1. 4H-SiC crystal grown at 1700 °C (anion share 1) with Al incorporated at 10^18.3 cm⁻³: our DFT code (r²SCAN) (remark: in holes, at the solubility limit) log10 of the doping limit in cm⁻³ 19.73
2. orthorhombic rubidium germanium tribromide (Pna21, #33), H at an interstitial site: r²SCAN+rVV10, against HSE06's band edges acceptor level of interstitial hydrogen above the valence-band maximum 0.83 eV, depth of the defect's deepest level from the nearer band edge 0.83 eV
3. YAgSe2 (P212121): r²SCAN+rVV10 volumetric mass density 6.02 g/cm^3, energy relative to the most stable decomposition products 13 meV per atom, cohesive energy per atom 4.65 eV atom⁻¹ [measured: density 5.79 g/cm³ (orthorhombic, AgErSe2 type, X-ray density)]
4. trigonal PbAs2O6 (P-31m, #162): HSE06+D3 calculated smallest direct band-gap energy Eg,dir 4.40 eV, volumetric mass density 6.74 g/cm^3, energy relative to the most stable decomposition products -90 meV per atom [measured: density 6.42 g/cm³ (288 K, specific gravity 15/15 C, crystalline salt)]
5. B2 ZrPd (Pm-3m, #221): r²SCAN+rVV10 average volume per atom 18 Å^3/atom
6. schafarzikite-type MgSb2O4: r2SCAN volumetric mass density 5.11 g/cm^3, energy relative to the most stable decomposition products -53 meV per atom, cohesive energy per atom 4.51 eV atom⁻¹ [measured: density 5.09 g/cm³]
7. hexagonal NaAgSc2O4 (P63/mmc, #194): r2SCAN volumetric mass density 4.66 g/cm^3, energy relative to the most stable decomposition products 1 meV per atom, cohesive energy per atom 5.73 eV atom⁻¹
8. tetragonal Zr2Sb (I4/mmm, #139): r2SCAN formation energy from the elements -0.7 eV atom⁻¹
9. InSe:Cd ([Cd] = 10^17.6 cm⁻³, growth temperature 650 °C, anion share 0.85): HSE06 defect energies in mass action (remark: in holes, at the solubility limit) log10 of the doping limit in cm⁻³ 16.74
10. NiAs-type nickel monoselenide: r2SCAN formation energy from the elements -0.3 eV atom⁻¹ [measured: NiSe (phase not stated): formation enthalpy -74.9 kJ/mol (298 K)]
11. tetragonal Ba2Ir (I4/mcm, #140): PBE formation energy from the elements 0.0 eV atom⁻¹
12. cubic TlBi (Pm-3m, #221): r²SCAN+rVV10 total magnetic moment per atom 0.0 μB per atom
13. monoclinic PbCu2O2(001) (C2/c, #15): r²SCAN+rVV10 E_surf 0.9 J m⁻²
14. cubic HfPd3 (Pm-3m, #221): PBE average volume per atom 16 Å^3/atom [measured: HfPd3 (P63/mmc): volume 15.57 Å³/atom (diffraction)]
15. orthorhombic TlCuBeSe2 (Cccm, #66): r²SCAN+rVV10 volumetric mass density 7.10 g/cm^3, energy relative to the most stable decomposition products 44 meV per atom, cohesive energy per atom 3.68 eV atom⁻¹
16. rhombohedral perovskite praseodymium orthoaluminate: r2SCAN (remark: 4f moments left out) total magnetic moment per atom 0.0 μB per atom
17. trigonal CaTaSbO6 (P312, #149): r2SCAN volumetric mass density 6.04 g/cm^3, energy relative to the most stable decomposition products 63 meV per atom, cohesive energy per atom 5.91 eV atom⁻¹
18. H|Si1Ge1|CN at +2.5% strain with 20×10¹² electrons per cm²: our DFT code (LDA, charged gate) Stark shift of the band gap -34 meV
19. tetragonal LiCu2VSe4 (P-42m, #111): r²SCAN+rVV10 calculated band-gap energy 0.9 eV
20. tetragonal yttrium oxide chloride (P4/nmm, #129): r2SCAN ion-clamped dielectric constant (r²SCAN) 3.98
21. Si: silicon with 2 P added and 3 Si removed, structure 256dfe: r2SCAN energy difference ΔE with respect to the starting configuration 0.54 eV
22. monoclinic LiBaCuGe(10-1) (P21/m, #11): PBE work function 2.5 eV
23. tetragonal Pd2CuAg5 (P4/mmm, #123): r2SCAN average volume per atom 16 Å^3/atom
24. GeO2:Al ([Al] = 10^16.3 cm⁻³, growth temperature 600 °C, anion share 1): VASP (PBEsol) acceptor energy level 0.112 eV